{"formula": "AuCu5", "sg": "Pmmn, no. 59", "case": "+1.5% uniaxial strain along [001]", "xc": "DFT-PBEsol", "mean atomic volume [Å³ per atom]": 12.4}
{"formula": "HfVSn2S8", "sg": "P3m1, no. 156", "case": "+0.5% biaxial strain in the (0001) plane", "xc": "rev-vdW-DF2", "mean atomic volume [Å³ per atom]": 21.5}
{"formula": "Ba2CuO2F2", "sg": "I4/mmm, no. 139", "xc": "SevenNet-l3i5 (machine-learned potential)", "mean atomic volume [Å³ per atom]": 16.6}
{"formula": "CaZn", "sg": "Pm-3m, no. 221", "xc": "DFT-PBEsol", "mean atomic volume [Å³ per atom]": 23.6}
{"formula": "RbAu2PSe4", "sg": "I222, no. 23", "case": "+1.5% biaxial strain in the (001) plane", "xc": "DFT-r2SCAN", "mean atomic volume [Å³ per atom]": 30.2}
{"formula": "Pb2W2S3Se5", "sg": "P3m1, no. 156", "xc": "rev-vdW-DF2", "mean atomic volume [Å³ per atom]": 22.7}
{"formula": "inverse Heusler Mn2CoAl", "sg": "F-43m", "xc": "DFT-r2SCAN", "remark": "doubtful", "mean atomic volume [Å³ per atom]": 13.0}
{"formula": "Ti4W5", "sg": "I4/mmm", "xc": "EAM (force field)", "mean atomic volume [Å³ per atom]": 16.6}
{"formula": "In2Al5P5Sb2", "sg": "R3m, no. 160", "case": "-3% uniaxial strain along [11-20]", "xc": "PET-OMat-S (machine-learned potential)", "mean atomic volume [Å³ per atom]": 24.5}
{"formula": "CClN", "sg": "Pmmn, no. 59", "case": "at 4.5 GPa", "xc": "HSE06+D3", "mean atomic volume [Å³ per atom]": 16.0, "expt.": "CClN (Pmmn) at ambient pressure: volume = 21.63 Å³/atom (diffraction)"}
{"formula": "C26H10N4", "sg": "P-1", "case": "at 2 GPa", "xc": "PET-OMat-S+D3(BJ) (machine-learned potential)", "mean atomic volume [Å³ per atom]": 9.6, "expt.": "C26H10N4 (P-1) at ambient pressure: volume = 12.45 Å³/atom (100 K, diffraction)"}
{"formula": "Hg4S2SeTe", "sg": "P3m1", "xc": "PET-MAD-S 1.6 (machine-learned potential)", "mean atomic volume [Å³ per atom]": 29.3}
{"formula": "rhombohedral arsenic", "xc": "PET-OMAD-S+D3(BJ) (machine-learned potential)", "remark": "doubtful: it relaxed to a cell whose proportions differ from the given one's by over 8%", "mean atomic volume [Å³ per atom]": 19.7, "expt.": "volume = 21.52 Å³/atom (299 K, diffraction)"}
{"formula": "Ag3Cd2AsO6", "sg": "C2/m, no. 12", "xc": "DFT-PBEsol", "mean atomic volume [Å³ per atom]": 13.9}
{"formula": "WCl6", "sg": "R-3", "xc": "vdW-DF-C09", "mean atomic volume [Å³ per atom]": 23.4, "expt.": "volume = 25.50 Å³/atom (diffraction)"}
{"formula": "Zn4SSe2Te", "sg": "Pmm2, no. 25", "case": "at 4 GPa", "xc": "Stillinger-Weber (force field)", "mean atomic volume [Å³ per atom]": 22.5}
{"formula": "Cu6SnO8", "sg": "Fm-3m, no. 225", "case": "at 1.5 GPa", "xc": "MACE-MPA-0 (machine-learned potential)", "mean atomic volume [Å³ per atom]": 13.2}
{"formula": "Ge6Se5Te", "sg": "C2/m, no. 12", "case": "-1.5% uniaxial strain along [100]", "xc": "DFT-PBEsol", "mean atomic volume [Å³ per atom]": 22.0}
{"formula": "tetragonal strontium stannate", "sg": "I4/mcm, no. 140", "xc": "N12", "mean atomic volume [Å³ per atom]": 13.1, "expt.": "SrSnO3 (Pnma): volume = 13.13 Å³/atom (diffraction)"}
{"formula": "Ag2MnI6", "sg": "Fm-3m", "xc": "DFT-PBEsol", "mean atomic volume [Å³ per atom]": 32.2}
{"formula": "MgLi8", "sg": "I4/mmm, no. 139", "xc": "PET-OMAD-S (machine-learned potential)", "remark": "doubtful: it relaxed to a cell whose proportions differ from the given one's by over 8%", "mean atomic volume [Å³ per atom]": 20.1}
{"formula": "Co2Ru2NiAg", "sg": "Amm2, no. 38", "xc": "DFT-PBEsol", "mean atomic volume [Å³ per atom]": 12.4}
{"formula": "In3Al4As4Bi3", "sg": "R3m, no. 160", "xc": "DFT-r2SCAN", "mean atomic volume [Å³ per atom]": 29.1}
{"formula": "Ba3La3YO9", "sg": "R3, no. 146", "xc": "SevenNet-l3i5 (machine-learned potential)", "mean atomic volume [Å³ per atom]": 19.6}